First-principles data

rhombohedral Ta7Mo [R-3m] by MS-B86bl -> V/N 17.4 A^3/atom
CuPt-ordered In0.5Ga0.5As by TASK -> calculated bandgap 0.58 eV [measured: In0.5Ga0.5As (alloy, F-43m): band gap = 0.72 eV (polycrystal, 300 K, direct, n = 5e16 to 2.5e18 cm-3, photoconductivity)]
hexagonal Ni2PbGa2 [P6_3/mmc] by GGA-PBEsol -> density of states N(E) averaged over approximately EF ± 0.2 eV 0.411 states/eV per atom, elastic stiffness coefficient c11 139.4 GPa, elastic stiffness coefficient c12 92.08 GPa, elastic stiffness coefficient c13 89.88 GPa, elastic stiffness coefficient c33 164.2 GPa, elastic stiffness coefficient c44 70.42 GPa
rhombohedral Mo2RuCo3 [R-3m] by GGA-PBEsol -> V/N 12.4 A^3/atom
orthorhombic MnGe2SSe2 [Imm2] by HSE06 hybrid DFT -> largest local magnetic moment (spin contribution) 4.510 Bohr magnetons
tetragonal Ti4CrN4 [I4/m], +1.2% biaxial strain parallel to (001) by r2SCAN meta-GGA -> V/N 10.4 A^3/atom
tetragonal AgGa3As2Te2 [P-4m2] by PET-MAD-S 1.6 (machine-learned potential) (remark: without LO-TO splitting) -> ω_max(Γ) 255 cm-1
trigonal Nb2SSeTe2 [P3m1], P3m1-type order, 20% pairs of dissimilar atoms by r²SCAN+rVV10 -> V/N 24.2 A^3/atom
trigonal HfV2SiC4 [P3m1] by AM05 -> density of states N(E) averaged over approximately EF ± 0.2 eV 0.662 states/eV per atom
C3Cl3N3 [C2/c], at 4 GPa by rVV10 -> V/N 14.2 A^3/atom [measured: C3Cl3N3 (Pmmn) at ambient pressure: volume = 21.63 Å³/atom (diffraction)]
cubic KTaO3, +2% biaxial strain parallel to (110) by HSE06 hybrid DFT -> mass density 6.833 g/cm³, ⟨dNN⟩ 2.164 Å, shortest Ta–X distance (X in the first shell) 2.001 Å, longest Ta bond length in the first coordination shell 2.034 Å, lattice strain perpendicular to the (110) planes -1.278 % [measured: unstrained KTaO3 (cubic perovskite, Pm-3m): density = 7.022 g/cm³ (calculated from crystal structure)]
alpha-CF4 [C2/c], at 6 GPa by MACE-MPA-0+D3(BJ) (machine-learned potential) -> V/N 11.2 A^3/atom [measured: CF4 (C2/c) at ambient pressure: volume = 13.32 Å³/atom (diffraction)]
rhombohedral SbInF6 [R-3] by r2SCAN meta-GGA -> V/N 16.0 A^3/atom
Ta8Hg [I4/mmm], +2.4% uniaxial strain along [110] by r2SCAN meta-GGA -> unit-cell edge length a 9.853 Å, cell parameter along the c axis 3.423 Å, mass density 16.48 g/cm³, ⟨dNN⟩ 2.832 Å, shortest Hg–X distance (X in the first shell) 2.904 Å, longest Hg bond length in the first coordination shell 3.423 Å
tetragonal CrPt2In [P4/mmm], +1.2% biaxial strain parallel to (001) by DFT-LDA -> net spin moment 0.00 μB/atom
rhombohedral HfZn3Ga3 [R-3m], -1.5% (0001) biaxial strain, out-of-plane dimension fixed by r2SCAN meta-GGA -> density of states N(E) averaged over approximately EF ± 0.2 eV 0.243 states/eV per atom, E_strain 6.449 meV atom⁻¹, average in-plane stress (tensile positive) -4.074 GPa
orthorhombic Ni3AgCu2Al2 [Pmmm] by EAM (force field) (remark: without LO-TO splitting) -> ω_max(Γ) 291 cm-1
monoclinic Sb2AsS2 [C2/m], +4.5% biaxial strain parallel to (100) by r²SCAN+D3(BJ) -> V/N 26.0 A^3/atom [measured: unstrained Sb2AsS2 (C2/m): volume = 24.04 Å³/atom (diffraction)]
monoclinic Sr2Ni2As2N [C2/m], +1% [001] uniaxial strain by GGA-PBEsol -> V/N 18.3 A^3/atom
Hf3TaAl2C2 [P-3m1] by GGA-PBEsol -> V/N 15.7 A^3/atom
monoclinic BeZnHg3Te5 [Pm] by r2SCAN meta-GGA -> V/N 31.4 A^3/atom
orthorhombic MgTiCdGa [Pmmm], -1.5% biaxial strain parallel to (010) by r2SCAN meta-GGA -> density of states N(E) averaged over approximately EF ± 0.2 eV 0.457 states/eV per atom, average Fermi velocity 4.459 10⁵ m/s, E_strain 4.763 meV atom⁻¹, average in-plane stress (tensile positive) -2.692 GPa
cubic VFeCoGa [F-43m], +1.6% [001] uniaxial strain by PBEsol+DMFT -> max. long-lived d moment (PM state) 0.548 Bohr magnetons, largest unscreened (instantaneous) d-shell local moment 1.778 Bohr magnetons, m*/m_band 1.775
PbCd2STe2 [Imm2] by DFT-LDA -> calculated smallest valence-to-conduction band gap at the same k-point 1.090 eV
Cd3BeS2Te2 [Pmm2] by GGA-PBEsol -> me* 0.11 m_0
cubic RhLi7 [Fm-3m] by SCAN+rVV10 -> density of states N(E) averaged over approximately EF ± 0.2 eV 0.378 states/eV per atom
monoclinic Ge6Se5Te [C2/m] by r2SCAN meta-GGA -> unit-cell edge length a 13.30 Å, cell parameter along the b axis 4.036 Å, cell parameter along the c axis 11.55 Å, mass density 5.649 g/cm³, ⟨dNN⟩ 2.658 Å, ∠(a, c) of the conventional cell 114.7 degrees
C13H9BrN2O2Se [P21/c] by rVV10 (remark: doubtful) -> harmonic average of the effective mass of holes over crystal directions 5.386 m_0
monoclinic MnAlB [C2/m] by GGA-PBEsol (remark: without LO-TO splitting) -> ω_max(Γ) 964 cm-1
thortveitite-type Zn2V2O7, under +5.4% shear between [010] and [100] by HSE06 hybrid DFT (remark: doubtful: the cells may differ in a second way, such as a distortion that only some of them made, so their differences needn't come from the stated change) -> me* 1.50 m_0
orthorhombic VB4 [Immm] by HISS (remark: without LO-TO splitting) -> ω_max(Γ) 908 cm-1
chalcopyrite CuGaTe2 by HSE06 hybrid DFT -> calculated bandgap 1.32 eV [measured: band gap = 1.24 eV (chalcopyrite, direct)]